First-principles data

At the HSE06+D3(BJ) level, C10H2F4O2S [P-1] (remark: without LO-TO splitting) shows a highest zone-center phonon frequency of 3290 cm-1.

At the DFT-PBEsol level, SiO2 [P2_1/c] (remark: without LO-TO splitting) shows a highest zone-center phonon frequency of 1220 cm-1. As measured, SiO2 (rutile (stishovite), P42/mnm) has a highest zone-centre phonon of 967 cm⁻¹ (Raman scattering).

According to rVV10, CSe2 [P4_2/mnm] (P = 2 GPa) (remark: without LO-TO splitting) has a highest zone-center phonon frequency of 1228 cm-1.

At the PET-OMat-S (machine-learned potential) level, Pt2NiCu9 [Cmmm] (remark: without LO-TO splitting) shows a highest zone-center phonon frequency of 236 cm-1.

According to MACE-MPA-0 (machine-learned potential), Ti2SiCrC4 [P3m1] (remark: without LO-TO splitting) has a highest zone-center phonon frequency of 691 cm-1.

At the DFT-PBEsol level, SrNa2S2 [P-3m1] (remark: without LO-TO splitting) shows a highest zone-center phonon frequency of 229 cm-1.

At the DFT-PBEsol level, InGaMgO4 [R3m] (remark: without LO-TO splitting) shows a highest zone-center phonon frequency of 646 cm-1.

At the DFT-r2SCAN level, In3AsS3 [P21/m] (remark: without LO-TO splitting) shows a highest zone-center phonon frequency of 340 cm-1.

According to PET-OMat-S (machine-learned potential), Mn3Al5 [P4/mmm] (remark: without LO-TO splitting) has a highest zone-center phonon frequency of 378 cm-1.

According to PET-OMAD-S (machine-learned potential), HfMoSn2S8 [C2/m] (remark: without LO-TO splitting) has a highest zone-center phonon frequency of 333 cm-1.

At the DFT-r2SCAN level, Gd3Co2Zn [P4/mmm] (remark: without LO-TO splitting) shows a highest zone-center phonon frequency of 155 cm-1.

According to SevenNet-0 (machine-learned potential), PdNi2Si2 [I4/mmm] (remark: without LO-TO splitting) has a highest zone-center phonon frequency of 524 cm-1.

At the DFT-PBEsol level, NbCu [P4/nmm] (remark: without LO-TO splitting) shows a highest zone-center phonon frequency of 216 cm-1.

At the PET-MAD-S 1.6 (machine-learned potential) level, B5P2AsSb2 [R3m] (remark: without LO-TO splitting) shows a highest zone-center phonon frequency of 787 cm-1.

According to MACE-MPA-0 (machine-learned potential), Cs3TaO4 [I-42m] (remark: without LO-TO splitting) has a highest zone-center phonon frequency of 776 cm-1.

At the rVV10 level, AsSb2Te4 [R-3m] (remark: without LO-TO splitting) shows a highest zone-center phonon frequency of 142 cm-1.

At the PET-MAD-S 1.6 (machine-learned potential) level, a freestanding sheet of MgCl2 (-0.5% equibiaxial in-plane strain) (remark: without LO-TO splitting) shows a highest zone-center phonon frequency of 394 cm-1.

At the PET-MAD-S 1.6 (machine-learned potential) level, Y2SnN [P6_3/mmc] (remark: without LO-TO splitting) shows a highest zone-center phonon frequency of 360 cm-1.

According to PET-OMat-S (machine-learned potential), PtAl4Pb [P4/mmm] (remark: doubtful: it relaxed to a cell whose proportions differ from the given one's by over 8%; without LO-TO splitting) has a highest zone-center phonon frequency of 294 cm-1.

At the PET-OMat-S (machine-learned potential) level, Ni2CuSn [P4/mmm] (remark: without LO-TO splitting) shows a highest zone-center phonon frequency of 234 cm-1.

At the DFT-PBEsol level, TiMnIrSn [F-43m] (remark: without LO-TO splitting) shows a highest zone-center phonon frequency of 238 cm-1.

At the PET-MAD-S 1.6 (machine-learned potential) level, Zn5CdS2Se4 [P1] (remark: without LO-TO splitting) shows a highest zone-center phonon frequency of 307 cm-1.

According to BEEF-vdW, Ba2SBr2 [R-3m] (remark: without LO-TO splitting) has a highest zone-center phonon frequency of 193 cm-1.

At the DFT-PBEsol level, HfMnPtRh [F-43m] (remark: without LO-TO splitting) shows a highest zone-center phonon frequency of 193 cm-1.

At the PET-OMat-S (machine-learned potential) level, KVS2O8 [C2/m] (remark: without LO-TO splitting) shows a highest zone-center phonon frequency of 1213 cm-1.

At the PET-MAD-S 1.6 (machine-learned potential) level, SrPtGa2Si [I4mm] (remark: without LO-TO splitting) shows a highest zone-center phonon frequency of 315 cm-1.

According to DFT-PBEsol, CsCl3 [R-3m] (remark: without LO-TO splitting) has a highest zone-center phonon frequency of 271 cm-1.

According to DFT-PBEsol, Ag2MgSnSe2Te2 [C2] (remark: without LO-TO splitting) has a highest zone-center phonon frequency of 269 cm-1.

At the DFT-HSE06 level, LiAuZn2Ge [I4mm] (remark: without LO-TO splitting) shows a highest zone-center phonon frequency of 232 cm-1.

According to HISS+SOC, TaCo2Al5 [I4/mmm] (remark: without LO-TO splitting) has a highest zone-center phonon frequency of 413 cm-1.

According to PET-OMat-S (machine-learned potential), In2ScPd3 [P4/mmm] (remark: without LO-TO splitting) has a highest zone-center phonon frequency of 231 cm-1.

At the DFT-PBEsol level, LiHfIrSi [F-43m] (remark: without LO-TO splitting) shows a highest zone-center phonon frequency of 427 cm-1.